The neutral point defect Ca<sub>Ba</sub> in ordered Ba<sub>0.5</sub>Ca<sub>0.5</sub>N<sub>2</sub> [No. 5] (24 atoms per supercell, pure elements as reference) was studied in HSE (remark: doubtful: it includes the strain energy of another functional's geometry), where its E<sub>form</sub> equals 0.32 eV.
Within GGA-PBEsol, vanadium substituting for Cr (site 1 of 2) in MoCrC<sub>2</sub> [No. 164] (1/8 substitution) is found to have a ΔE<sub>sub</sub> of -0.52 eV.
Within HSE, the point defect Mn<sub>Ir</sub> in Ca<sub>2</sub>IrInN [No. 123] (1/6 substitution) is found to have a maximum local spin moment of 3.520 μB.
Within r²SCAN, BeZnTe<sub>2</sub> [No. 26] is found to have a calculated electronic band gap of 2.04 eV.
Within GGA-PBEsol, the point defect Sb<sub>Ge</sub> (next to 6 Co and 3 Ti) in TiCoGe [No. 157] (1/9 substitution) is found to have a unit-cell edge length a of 6.109 Å, a c-axis lattice parameter of 3.771 Å, a mean dopant–neighbour distance over the 9 closest atoms of 2.598 Å and a ΔV/V (per-atom volumes) of 2.200 %.
Cs<sub>4</sub>Sb<sub>2</sub>O<sub>5</sub> [No. 8] was studied in LAK, where its CBM effective mass equals 0.92 m0.
Within PBEsol+SOC, the neutral point defect H<sub>i</sub> in RbLiPdF<sub>6</sub> [No. 149] (27-atom supercell) is found to have a total spin moment m<sub>s</sub> of the cell of 0.995 μB, a maximum local spin moment of 0.640 μB and a maximum absolute site-resolved orbital moment m<sub>orb</sub> of 0.118 μB.
A neutral O interstitial in LaZnAl [Pnma] (24-atom cell, from the pure elements) was studied in GGA-PBEsol, where its E<sub>form</sub> equals -4.18 eV.
Within r²SCAN-L, K<sub>2</sub>LiAlP<sub>2</sub> [No. 72] is found to have an enthalpy of formation of -0.76 eV per atom.
ScPd<sub>5</sub>S [No. 123] was studied in r²SCAN+rVV10+SOC, where its DOS within ~0.4 eV of E<sub>F</sub> equals 0.395 states/eV per atom.
Within GGA-PBEsol, MnAu6CdAg [Cm] is found to have a calculated electronic band gap of 0.00 eV.
SnPb<sub>2</sub>CdTe<sub>4</sub> [No. 10] was studied in DFT-LDA, where its volume equals 30.4 A^3/atom.
Within r²SCAN, Ba<sub>2</sub>MgAu<sub>4</sub>Si<sub>3</sub> [No. 115] is found to have a DOS within ~0.4 eV of E<sub>F</sub> of 0.393 states/eV per atom.
Na3ScF6 [P21/c] was studied in HSE, where its unit-cell edge length a equals 5.601 Å, its b lattice parameter equals 5.815 Å and its c-axis lattice parameter equals 9.827 Å. Measurements on it find a = 5.602 Å (diffraction, on the paper's own axes).
The point defect Cl<sub>Te</sub> (site 4 of 4) in ordered Hg<sub>0.375</sub>Zn<sub>0.625</sub>S<sub>0.5</sub>Te<sub>0.5</sub> [No. 6] (1/8 substitution) was studied in PBEsol+D3(BJ) (remark: doubtful: it includes the strain energy of another functional's geometry), where its ΔE<sub>sub</sub> equals 0.11 eV.
Within r²SCAN, the neutral point defect Au<sub>i</sub> in Au<sub>2</sub>Ni<sub>3</sub>Sn<sub>2</sub> [No. 166] (28-atom supercell) is found to have a DOS within ~0.4 eV of E<sub>F</sub> of 0.443 states/eV per atom.
Within GGA-PBEsol, the (010) ordered In<sub>0.2</sub>Ga<sub>0.4</sub>Al<sub>0.4</sub>P surface [No. 8] (film 7.8 angstroms in thickness) is found to have a valence band maximum below the vacuum level of 5.52 eV.
The point defect Se<sub>Mg</sub> in MgVO<sub>3</sub> [No. 63] (1/8 substitution) was studied in HSE, where its calculated highest occupied to lowest unoccupied eigenvalue gap equals 1.274 eV, its total spin moment m<sub>s</sub> of the cell equals 6 μB and its maximum local spin moment equals 0.800 μB.
The neutral point defect V<sub>Zn</sub> (site 2 of 2) in ordered Hg<sub>0.6</sub>Zn<sub>0.4</sub>Se [No. 8] (30 atoms per supercell, pure elements as reference) was studied in PET-MAD-S 1.6 (machine-learned potential), where its E<sub>form</sub> equals 2.94 eV.
Within GGA-PBEsol, Pd substituting for Pt (next to 12 Cu) in Pt3AgCu8 [Pmmm] (1 in 12) is found to have a DOS within ~0.4 eV of E<sub>F</sub> of 0.455 states/eV per atom.
The neutral point defect V<sub>N</sub> (next to 2 Ge and 2 Si) in ordered Sn<sub>0.5</sub>GeSi<sub>1.5</sub>N<sub>4</sub> [No. 44] (28 atoms per supercell, pure elements as reference) was studied in DFT-LDA (remark: doubtful: it includes the strain energy of another functional's geometry), where its E<sub>form</sub> equals 4.51 eV.
Within DFT-LDA, the (100) Sr<sub>4</sub>Bi<sub>2</sub>O surface [No. 107] (film 7.5 angstroms in thickness) (remark: doubtful: it includes the strain energy of another functional's geometry) is found to have a surface energy σ of 0.92 J/m^2.
Within r²SCAN, ZrCoNiSn [No. 216] (remark: doubtful: a missing or small moment may come from starting with too little spin, or none) is found to have a unit-cell edge length a of 6.240 Å.
Within mBEEF, Hf substituting for Ag in chalcopyrite AgAlS2 [I-42d] (1 in 8) (remark: doubtful: it includes the strain energy of another functional's geometry) is found to have a ΔE<sub>sub</sub> of 2.40 eV.
The point defect Cl<sub>S</sub> (next to 2 In and 1 Sc) in ScInS<sub>3</sub> [No. 9] (1/18 substitution) was studied in SevenNet-l3i5+D3(BJ) (machine-learned potential), where its ΔE<sub>sub</sub> equals -0.60 eV.
A slab model of the (100) surface of Ni<sub>5</sub>Ge (t ≈ 11 Å, outermost Ni atoms replaced with Co) was studied in HSE, where its calculated electronic band gap equals 0.00 eV.
Within DFT-LDA, the (11-20) NbAuAl surface [No. 187] (film 10.9 angstroms in thickness) is found to have a calculated electronic band gap of 0.00 eV.
Within r²SCAN, the point defect Hf<sub>Mo</sub> in Mo<sub>2</sub>GaC MAX phase [No. 194] (1/16 substitution) is found to have a ΔE<sub>sub</sub> of -1.52 eV.
Na<sub>3</sub>AuO<sub>2</sub> [No. 136] was studied in r²SCAN+D3(BJ)-ATM, where its volume equals 17.4 A^3/atom. Measurements on it find a volume of 17.97 Å³/atom (diffraction).
Within MACE-MPA-0 (machine-learned potential), Sr<sub>2</sub>PbGe<sub>2</sub> [No. 65] is found to have a volume of 29.6 A^3/atom.
the (11-20) Cr<sub>2</sub>GaN surface [No. 160] (film 8.5 angstroms in thickness) was studied in HSE, where its calculated electronic band gap equals 0.00 eV.
Ni substituting for Sn in A15 Nb3Sn [Pm-3n] (1 in 8) was studied in r²SCAN, where its DOS within ~0.4 eV of E<sub>F</sub> equals 1.105 states/eV per atom.